First-principles data

formula; symmetry; case; experiment; theory; remark; result
hexagonal Al3IrTa2; P6_3/mmc; -; -; HSE06; doubtful: it includes the strain energy of another functional's geometry; E_form -0.69 eV/atom
monoclinic BaO4; C2/c; -; -; OFR2; doubtful: the average over energy may be far from the value at the Fermi level itself, and can even change the other way; electronic DOS in a window of about ±0.2 eV centered on the Fermi energy 1.158 states/eV per atom
orthorhombic Ba2CaOP2Sr; Cmme; -; -; HSE06; -; calculated energy band gap 1.23 eV
Cs2AgBiBr6; Fm-3m; at 3 GPa; Cs2AgBiBr6 (cubic double perovskite, Fm-3m) at ambient pressure: a = 11.25 Å (powder X-ray diffraction); PBEsol; -; "unit cell dimension a 10.87 Å; D_calc 5.500 g/cc; mean nearest-neighbour distance 2.904 Å; shortest Cs–X distance (X in the first shell) 3.842 Å; largest Cs–ligand distance in the first coordination shell 3.842 Å; ΔV/V -8.410 %"
CdScAu; P-62m; -; -; LDA; -; electronic DOS in a window of about ±0.2 eV centered on the Fermi energy 0.760 states/eV per atom
perovskite CrO3Y; -; +0.8% [100] uniaxial strain; -; HSE06; not the ground state; calculated energy band gap 4.04 eV
monoclinic Hf2MoS2SnTe6; P2/m; -; -; HSE06; -; calculated energy band gap 0.00 eV
TiPtO4; P2/m; -; -; PBEsol; -; calculated energy band gap 0.00 eV
tetragonal AlInPt2Ta2; P-4m2; -; -; HSE06; -; calculated energy band gap 1.36 eV
trigonal Br6CdPb2; P-31m; -0.5% [11-20] uniaxial strain; -; DSH; -; calculated min. direct gap 4.380 eV
monoclinic GeO7SnY2; Cm; -; -; MACE-MPA-0 (machine-learned potential); -; incompressibility 96 GPa
Hf3Ge2; P4/mbm; -3.6% biaxial strain in the (001) plane; -; r2SCAN; -; "electronic DOS in a window of about ±0.2 eV centered on the Fermi energy 0.606 states/eV per atom; strain energy 47.23 meV atom⁻¹; average in-plane normal stress (+ tensile, − compressive) -11.79 GPa"